Calculated properties

strontium zirconate [Pnma, No. 62], Lu_Sr center, 1 in 8 / r2SCAN / lattice constant a: 5.840 Å / lattice constant b: 8.171 Å / lattice constant c: 5.746 Å / mean distance from the doped site to its 8 nearest neighbours: 2.500 Å / change in volume per atom: -1.268 %
Zr2Sn3S10 [P-3m1], Bi substituting for Sn (site 2 of 2), 1 in 9 / r2SCAN+D3(BJ) / lattice constant a: 3.678 Å / lattice constant c: 29.55 Å / mean distance from the doped site to its 6 nearest neighbours: 2.707 Å / change in volume per atom: 0.907 %
Sc3Ir2Cu [P2/m] / r2SCAN / lattice constant a: 4.602 Å / lattice constant b: 3.167 Å / lattice constant c: 7.283 Å / density: 9.609 g/cm³ / mean distance to the nearest neighbour: 2.787 Å / mean distance from Ir to its 8 nearest neighbours: 2.790 Å
TiPt2Se3Te3 [P3m1], Br substituting for Te (site 3 of 3), 1 in 12 / r2SCAN+D3(BJ) / lattice constant a: 3.836 Å / lattice constant c: 16.71 Å / mean distance from the doped site to its 3 nearest neighbours: 2.689 Å / change in volume per atom: 0.219 %
barium aluminum telluride (Ba2AlTe4) [P2_1/m, No. 11] / r2SCAN / lattice constant a: 8.148 Å / lattice constant b: 6.805 Å / lattice constant c: 9.922 Å
calcium titanium tungsten oxide (CaTi2WO8) [C2/m, No. 12] / HSE06 / lattice constant a: 7.245 Å / lattice constant b: 6.300 Å / lattice constant c: 6.524 Å / density: 5.031 g/cm³ / mean distance to the nearest neighbour: 1.886 Å / β of the conventional cell: 97.06 °
molybdenum dichloride dioxide, nanosheet / HSE06 / lattice constant a: 3.972 Å / lattice constant b: 7.798 Å / height between the outermost atoms: 4.426 Å
magnesium cadmium mercury sulfide (MgCdHgS3) [P3m1, No. 156], Al_Hg center (site 2 of 2), 1 in 6 / r2SCAN / lattice constant a: 4.123 Å / lattice constant c: 19.98 Å / mean distance from the doped site to its 4 nearest neighbours: 2.274 Å / change in volume per atom: -0.665 %
zirconium titanium niobium nitride (Zr2Ti4NbN7) [Immm, No. 71] / r2SCAN / lattice constant a: 3.076 Å / lattice constant b: 4.388 Å / lattice constant c: 21.66 Å
BiGaLaSb [C222_1, No. 20] / r2SCAN / lattice constant a: 4.453 Å / lattice constant b: 23.39 Å / lattice constant c: 4.467 Å / density: 7.701 g/cm³ / mean distance to the nearest neighbour: 2.970 Å / shortest distance between two atoms: 2.604 Å
GaIn5S2Se4 [P3m1, No. 156], Cl_S center (site 2 of 2), 1 in 6 / r2SCAN+D3(BJ) / lattice constant a: 3.938 Å / lattice constant c: 24.86 Å / mean distance from the doped site to its 3 nearest neighbours: 2.720 Å / change in volume per atom: 0.819 %
scandium cobalt boride (ScCo3B2) [P6/mmm, No. 191], Hf_Sc center, 1 in 6 / r2SCAN / lattice constant a: 4.866 Å / lattice constant c: 2.935 Å / mean distance from the doped site to its 20 nearest neighbours: 2.835 Å / change in volume per atom: -0.094 %
U-Ir-In compound U2Ir2In [P4/mbm, No. 127] / PBEsol / lattice constant a: 7.599 Å / lattice constant c: 3.457 Å / density: 16.22 g/cm³ / mean distance to the nearest neighbour: 2.779 Å / mean distance from In to its 14 nearest neighbours: 3.233 Å; vs experiment: a = 7.596 Å (X-ray diffraction)
ordered In0.4Al0.6P0.2As0.8 [Cm, No. 8] / HSE06 / lattice constant a: 21.32 Å / lattice constant b: 4.097 Å / lattice constant c: 5.803 Å / density: 4.365 g/cm³ / mean distance to the nearest neighbour: 2.465 Å / β of the conventional cell: 105.7 °
pentatitanium trisilicide [I4/mcm, No. 140] / r2SCAN / lattice constant a: 6.542 Å / lattice constant c: 11.44 Å
monoclinic aluminum niobate, Sb_Nb center, 1 in 6 / r2SCAN / lattice constant a: 12.12 Å / lattice constant b: 3.779 Å / lattice constant c: 6.462 Å / mean distance from the doped site to its 6 nearest neighbours: 1.990 Å / change in volume per atom: -0.023 %
CHf4N4Nb [R3m, No. 160] / r2SCAN / lattice constant a: 3.203 Å / lattice constant c: 39.12 Å
Zr3GeO8 [I-42m], Te substituting for Ge, 1 in 4 / HSE06 / lattice constant a: 5.037 Å / lattice constant c: 10.46 Å / mean distance from the doped site to its 4 nearest neighbours: 2.036 Å / change in volume per atom: 1.597 %
Ni6SbSi [P4/mmm, No. 123], Sn_Si center, 1 in 4 / r2SCAN / lattice constant a: 3.620 Å / lattice constant c: 7.181 Å / mean distance from the doped site to its 12 nearest neighbours: 2.578 Å / change in volume per atom: 2.382 %
CaY2TiP4 [P2/m] / r2SCAN / lattice constant a: 6.695 Å / lattice constant b: 3.902 Å / lattice constant c: 6.822 Å / density: 3.840 g/cm³ / mean distance to the nearest neighbour: 2.688 Å / mean distance from Ti to its 6 nearest neighbours: 2.634 Å
copper metasilicate [Pmma, No. 51], Mg_Si center, 12.5% Mg / r2SCAN+rVV10 (remark: not the ground state) / lattice constant a: 8.277 Å / lattice constant b: 2.848 Å / lattice constant c: 4.696 Å / mean distance from the doped site to its 4 nearest neighbours: 1.926 Å / change in volume per atom: -1.193 %
sphalerite-type cadmium selenide, Sn_Se center, 1 in 16 / r2SCAN / lattice constant a: 6.167 Å / mean distance from the doped site to its 4 nearest neighbours: 2.805 Å / change in volume per atom: 1.634 %
wolframite-type GaTaO4 [P2/c], Ag substituting for Ta, 1 in 8 / r2SCAN / lattice constant a: 4.586 Å / lattice constant b: 5.565 Å / lattice constant c: 4.976 Å / mean distance from the doped site to its 6 nearest neighbours: 2.019 Å / change in volume per atom: -0.158 %
CoC4N2H4Cl2 [Cmmm, No. 65] / r2SCAN+rVV10 / lattice constant a: 7.006 Å / lattice constant b: 12.03 Å / lattice constant c: 3.472 Å / density: 2.382 g/cm³ / mean distance to the nearest neighbour: 1.407 Å / mean spacing of the layers: 6.015 Å; vs experiment: a = 7.104, b = 12.001, c = 3.538 Å (180 K, diffraction, on the paper's own axes)
AsGa5InSb5 [P2, No. 3] / r2SCAN / lattice constant a: 6.129 Å / lattice constant b: 6.130 Å / lattice constant c: 9.674 Å
keithconnite (Pd20Te7), Mn_Pd center (site 3 of 4), 1 in 20 / r2SCAN / lattice constant a: 11.97 Å / lattice constant c: 11.26 Å / change in volume per atom: 0.476 %
silver cadmium gallium telluride (AgCd2GaTe4) [I-42m, No. 121], Zn_Ga center, 1 in 4 / r2SCAN / lattice constant a: 6.416 Å / lattice constant c: 12.75 Å / mean distance from the doped site to its 4 nearest neighbours: 2.646 Å / change in volume per atom: -0.437 %
ordered Hf0.25Zr0.75Bi [Pmmn, No. 59] / r2SCAN / lattice constant a: 5.596 Å / lattice constant b: 11.19 Å / lattice constant c: 6.609 Å
barium magnesium aluminum germanide (Ba2MgAl3Ge4) [P-4m2, No. 115] / r2SCAN / lattice constant a: 4.768 Å / lattice constant c: 10.28 Å
HfCuGaAl [Pmmm] / r2SCAN / lattice constant a: 3.937 Å / lattice constant b: 3.941 Å / lattice constant c: 4.044 Å
stannite-type Cu2GeHgS4, B_Hg center, 1 in 4 / r2SCAN / lattice constant a: 5.404 Å / lattice constant c: 10.48 Å / mean distance from the doped site to its 4 nearest neighbours: 1.982 Å / change in volume per atom: -3.938 %
ordered Mn3Ge0.5Si0.5 [P4/mmm, No. 123] / r2SCAN / lattice constant a: 3.726 Å / lattice constant c: 7.347 Å